Task: estimate the DFT-r2SCAN result for HfZrMo₂Si₂ (Pmn2₁).
Answer: volume 17 A^3/atom

Q: What does r2SCAN+D3(BJ) give for Hf₂Sn₃S₄Se₆ (P3m1) (-0.75% biaxial strain parallel to (0001))?
A: The cell parameter a is 3.707 Å, the length of lattice vector c is 30.66 Å, the volumetric mass density is 5.988 g cm⁻³, the average nearest-neighbor distance is 2.624 Å, the shortest Hf–neighbor distance in the first coordination shell is 2.554 Å and the maximum first-shell Hf–neighbour separation r_max is 2.654 Å.

Task: estimate the DFT-PBEsol result for Si₃Ge₂Sn (I-4m2) (remark: without LO-TO splitting).
Answer: top zone-centre optical mode 451 cm-1

Task: estimate the MACE-MPA-0+D3(BJ) (machine-learned potential) result for ZnSc₂GeN₄ (I-42m).
Answer: volume 13 A^3/atom

Task: estimate the DFT-HSE06 result for Ca₂Ni₃CuSnSi (P3m1) (constrained to the Ca₂Ni₃CuSiGe lattice).
Answer: calculated band gap 0.0 eV

Task: estimate the HSEsol result for NiAs-type VS (P63/mmc).
Answer: average DOS within approximately ±0.2 eV of the Fermi level 0.581 states/eV per atom and average vF 5.441 10⁵ m/s

Q: What does DFT (LDA) give for TiPdAu (I4mm)?
A: The average DOS within approximately ±0.2 eV of the Fermi level is 0.539 states/eV per atom and the average vF is 3.550 10⁵ m/s.

Task: estimate the DFT-PBEsol result for Ti₂VAu (P4₂/mmc).
Answer: bulk modulus 171 GPa

Task: estimate the r2SCAN+SOC result for WNi₃ (Pm-3n).
Answer: average DOS within approximately ±0.2 eV of the Fermi level 0.224 states/eV per atom

Q: What does DFT-PBEsol give for ordered HgS₀.₇₅Te₀.₂₅ (Pm) (remark: without LO-TO splitting)?
A: The top zone-centre optical mode is 271 cm-1.

Q: What does MEAM (force field) give for VCo3 (Pm-3m)?
A: The volume is 11 A^3/atom.
In the lab, VCo3 (P6/mmm) shows a volume of 11.21 Å³/atom (diffraction).

Q: What does DFT-r2SCAN give for CoAsS (P21/c)?
A: The mean As-site bond distance (CN = 4) is 2.330 Å.